DFT results

Q: What does r2SCAN+rVV10 give for ZrTi2GeO8 (Cmm2)?
A: The V/N is 10.7 Å^3/atom.

Task: estimate the HSE result for ordered BaSi0.75Ge0.25N2 (P-4, tetragonal).
Answer: V/N 14.6 Å^3/atom

Q: What does r²SCAN give for ordered Sr0.5Ca1.5AuP (Cm, monoclinic)?
A: The V/N is 28.2 Å^3/atom.

Q: What does rev-vdW-DF2 give for ZnYPS (R-3m, rhombohedral)?
A: The V/N is 21.6 Å^3/atom.

Q: What does MEAM (force field) give for Cu3Ag2 (P4/mmm, tetragonal)?
A: The V/N is 13.8 Å^3/atom.

Q: What does MACE-MPA-0 (machine-learned potential) give for Sb3Te4 (Cmmm, orthorhombic)?
A: The V/N is 34.3 Å^3/atom.

Q: What does r²SCAN give for OsSrO3 (C2/m, monoclinic)?
A: The V/N is 15.3 Å^3/atom.

Task: estimate the MACE-MPA-0 (machine-learned potential) result for ordered PbS0.25Te0.75 (P-1, triclinic).
Answer: V/N 33.3 Å^3/atom

Q: What does GGA-PBEsol give for CdSe (Pmmn)?
A: The V/N is 30.8 Å^3/atom.
Measurements on CdSe (P63mc) find a volume of 28.05 Å³/atom (diffraction).

Q: What does rVV10 give for CoI3 (C2/m, monoclinic)?
A: The V/N is 31.4 Å^3/atom.

Q: What does PET-OMat-S (machine-learned potential) give for RuIrCa (Imma, orthorhombic)?
A: The V/N is 18.0 Å^3/atom.

Task: estimate the SevenNet-l3i5 (machine-learned potential) result for Rh2CoAl (Fm-3m).
Answer: V/N 13.4 Å^3/atom

Q: What does r2SCAN+rVV10 give for CaTlTeI (R3m)?
A: The V/N is 37.2 Å^3/atom.

Q: What does MACE-MPA-0 (machine-learned potential) give for IrCoY7Te2 (Cm, monoclinic)?
A: The V/N is 26.7 Å^3/atom.

Task: estimate the HSE result for Cs4K4TeSe3 (I4mm).
Answer: V/N 42.4 Å^3/atom

Q: What does r²SCAN give for Rh2YAs2 (P4/nmm, tetragonal)?
A: The V/N is 17.6 Å^3/atom.

Q: What does r²SCAN give for NbTiZrSb (I4/mmm, tetragonal)?
A: The V/N is 19.7 Å^3/atom.

Task: estimate the DFT-LDA result for WTa2B6 (R-3m, rhombohedral).
Answer: V/N 8.8 Å^3/atom

Q: What does DFT-LDA give for ordered Mg0.5Zn0.5Si0.5Ge0.5O3 (Cm, monoclinic)?
A: The V/N is 8.6 Å^3/atom.

Q: What does PET-MAD-S 1.6 (machine-learned potential) give for Nb4SbSe8 (F-43m)?
A: The V/N is 23.6 Å^3/atom.

Task: estimate the GGA-PBEsol result for FeMn (P-3m1, trigonal).
Answer: V/N 10.1 Å^3/atom

Task: estimate the MACE-MPA-0 (machine-learned potential) result for Ti3Se (Cmcm, orthorhombic).
Answer: V/N 16.4 Å^3/atom

Q: What does GGA-PBEsol give for In2ScYN4 (P21/m, monoclinic)?
A: The V/N is 12.6 Å^3/atom.

Q: What does r²SCAN give for AlIn2Sc5 (I4/mmm, tetragonal)?
A: The V/N is 22.1 Å^3/atom.

Q: What does GGA-PBEsol give for V2Ca3O8 (R-3m, rhombohedral)?
A: The V/N is 12.6 Å^3/atom.

Task: estimate the GGA-PBEsol result for MgZrNi2 (Fm-3m).
Answer: V/N 14.7 Å^3/atom

Task: estimate the GGA-PBEsol result for Al3Nb5 (I4/mcm, tetragonal).
Answer: V/N 16.9 Å^3/atom

Task: estimate the GGA-PBEsol result for CoMo2W2 (Cm, monoclinic).
Answer: V/N 14.6 Å^3/atom

Q: What does r²SCAN give for SnMo5 (Cmmm, orthorhombic)?
A: The V/N is 16.4 Å^3/atom.

Task: estimate the PET-MAD-S 1.6 (machine-learned potential) result for CdPbSn2S4 (P4/mmm, tetragonal).
Answer: V/N 24.2 Å^3/atom

Q: What does GGA-PBEsol give for SnInAu (F-43m, cubic)?
A: The V/N is 24.0 Å^3/atom.

Q: What does MACE-MPA-0 (machine-learned potential) give for BaAg2SnS3Se (P1)?
A: The V/N is 26.7 Å^3/atom.